First-principles data

Calculations on cotunnite-type calcium hydride with r²SCAN+rVV10 yield a calculated direct gap Eg^dir of 4.20 eV. Calculations on copper iron selenide (CuFeSe2) (P-42m, No. 111) with r²SCANh yield a spin moment of iron of 3.53 Bohr magnetons. With optB86b-vdW, we obtain for HfPtSn (F-43m, No. 216) a cell volume per atom of 21.2 Å³ per atom. In the lab, HfPtSn (F-43m) shows a volume of 20.94 Å³/atom (diffraction). Calculations on Li2In2SiSe6 (Cc) with PBE yield a lattice parameter a of 12.879 angstrom, a unit cell dimension b of 7.526 angstrom, a length of lattice vector c of 12.812 angstrom and a β of 109.84 deg. As measured, it has a = 12.621, b = 7.379, c = 12.58 Å (single crystal, 296 K, single-crystal diffraction, on the paper's own axes). Calculations on rock-salt strontium selenide (Fm-3m, No. 225) with r²SCAN0 yield an ε_inf of 4.38. Measurements on it find an electronic permittivity of 4.33 (rock salt (B1)). With r²SCAN0, we obtain for delta-MoN (P63mc) a lattice parameter a of 5.728 angstrom and a length of lattice vector c of 5.578 angstrom. When it is measured, a = 5.725, c = 5.608 Å (hexagonal, superstructure cell with doubled axes). Calculations on potassium disilicate (K2Si2O5) (Cc, No. 9) with rev-vdW-DF2 yield a lattice parameter a of 16.337 angstrom, a unit cell dimension b of 11.296 angstrom, a length of lattice vector c of 9.951 angstrom and a β of 115.86 deg. Calculations on antimony telluroiodide (SbTeI) (C2/m, No. 12) with r²SCAN+D4 yield a lattice parameter a of 13.987 angstrom, a unit cell dimension b of 4.263 angstrom, a length of lattice vector c of 9.434 angstrom and a β of 129.30 deg. When it is measured, a = 13.698, b = 4.229, c = 9.191 Å (monoclinic, single crystal, single-crystal XRD, on the paper's own axes). Calculations on tantalum trichloride (TaCl3) (C2/m, No. 12) with PBEsol yield an enthalpy of formation of -1.26 eV atom⁻¹. Experiment gives TaCl3 (phase not stated) a formation enthalpy of -130.5 kcal/mol (298 K). With TASK, we obtain for iron(II) oxide (FeO) (Fm-3m, No. 225) (based on the r²SCAN + U crystal structure) a calculated E_gap of 0.42 eV. With r²SCAN0, we obtain for CsYCdSe3 (Cmcm, No. 63) (structure from r2SCAN with the rVV10 vdW correction) a calculated E_gap of 4.11 eV. In experiments on CsYCdSe3 (Cmcm), the optical gap is 2.54 eV (for light along the 11.1 Å axis, at an unstated temperature, by optical absorption, on a single crystal). With r²SCAN-L, we obtain for NaCl-type thorium monosulfide a lattice parameter a of 5.728 angstrom. Experimentally, it has a = 5.685 Å (NaCl type, 298 K). Calculations on FeB-type hafnium monosilicide (Pnma, No. 62) with r²SCAN+rVV10 yield a lattice parameter a of 6.849 angstrom, a unit cell dimension b of 3.764 angstrom and a length of lattice vector c of 5.216 angstrom. Measurements on it find a = 6.889, b = 3.772, c = 5.223 Å (diffraction, on the paper's own axes). Calculations on B2 ScAg (Pm-3m, No. 221) with r²SCAN0 yield a cell volume per atom of 20.0 Å³ per atom. As measured, it has a volume of 19.86 Å³/atom (diffraction). With BEEF-vdW, we obtain for scheelite-type BaMoO4 (I41/a) (remark: without LO-TO splitting) a top zone-centre optical mode of 865 cm^-1. Experiment gives BaMoO4 (I41/a) a highest zone-centre phonon of 892 cm⁻¹ (spontaneous Raman). With r2SCAN, we obtain for C49 zirconium disilicide an elastic constant C12 of 77.0 GPa, an elastic constant C13 of 87.0 GPa and an elastic constant C33 of 298 GPa.